Simulation summary

Ba2YNbO6 [Fm-3m] was studied in r2SCAN, where its compression modulus equals 148 GPa. Ni5SiO4(BO3)2 [Pnma] was studied in r2SCAN+U, where its compression modulus equals 201 GPa. Y2Cu2O5 [Pnma] was studied in r2SCAN+U, where its compression modulus equals 117 GPa. Fe3GaSn2 [P6/mmm] was studied in r2SCAN, where its compression modulus equals 107 GPa. Within r2SCAN, Rb2AlH5 [P4/mmm] is found to have a compression modulus of 21 GPa. BiIn2Se4I [Pnma] was studied in r2SCAN+rVV10, where its compression modulus equals 23 GPa. Within r2SCAN, β-B2O3 [Cmc21] is found to have a compression modulus of 174 GPa. Experimentally, it has a bulk modulus of 169 GPa (powder, synchrotron X-ray diffraction in a diamond anvil cell). Within r2SCAN+U, Mn3Nb6O11 [P-3m1] is found to have a compression modulus of 195 GPa.